First-principles data

La2OBr2 [P-3m1] | r²SCAN+rVV10 | magnetic moment 0.00 μ_B/atom
Bi4Ge3O12 [I-43d] | r²SCAN with spin-orbit coupling | r2SCAN spin splitting at the valence band maximum 0.000 meV | r2SCAN spin splitting at the conduction band minimum 30 meV | r2SCAN VBM valley splitting 0.000 meV
PrCu2Al [Cmcm], (131) surface, slab: large | DFT (r2SCAN) | ΔE_H2O* (r2SCAN) -0.93 eV | ΔE_NH3* (r2SCAN) -0.95 eV | E_ads(H2O) − E_ads(NH3) (r2SCAN) 0.015 eV
Ti2Fe4O9(0001) slab [P-3, #147] | DFT (r2SCAN) | work function φ 4.02 eV
GaS [Pnnm, #58] | hybrid DFT (HSE06) | calculated lowest direct bandgap 2.93 eV | bandgap calculated with spin–orbit coupling (SOC) 2.65 eV [measured: GaS (2H beta layered hexagonal, P63/mmc): band gap = 2.58 eV (300 K, optical absorption); GaS (P63/mmc): smallest direct gap = 2.8 eV (298 K, approximate one-photon absorption edge)]
ZnPb11Cs12Br24Cl12 [P1, #1] | HSEsol | atomic volume 36.1 Å³/atom
Ga2Au3Cs(011) slab [Pnma, #62] | DFT (r2SCAN) | E_surf 0.52 J/m^2
CuFe2Ge2 [Pmma, #51] | DFT (r2SCAN) | maximum on-site magnetic moment 2.37 μB | magnetic polarization J 0.00 T | unsigned degree of spin polarisation at E_F 0.00 % | magnetic energy difference ΔE = E_other − E_FM (lowest-energy other order) -34 meV per magnetic atom
Hf36CoSi17C18 [P-6m2], no spin | DFT (r2SCAN) | atomic volume 15.5 Å³/atom
Ni7Mn [P4/mmm, #123] | DFT (r2SCAN) | atomic volume 10.9 Å³/atom
Bi2Y3Te [Immm, #71] | r²SCAN+rVV10 | formation energy per atom -1.31 eV atom⁻¹
Sn2BF7 [P21/c, #14] | DD-RSH-CAM with spin-orbit coupling | calculated band gap 7.46 eV
Ga11ZnHf4(113) slab [P4mm, #99] | DFT (r2SCAN) | E_surf 1.28 J/m^2
Al5Fe9La6 [I4/mcm, #140] | DFT (r2SCAN) | formation energy per atom -0.20 eV atom⁻¹
LaGe(001) slab [Pnma, #62] | r²SCAN+rVV10 | work function φ 2.74 eV
4H-SiC, Al atom occupying a Si lattice site | r²SCAN, against HSE06's band edges | E_A − E_V 0.24 eV | deepest defect level measured from the nearest band edge 0.24 eV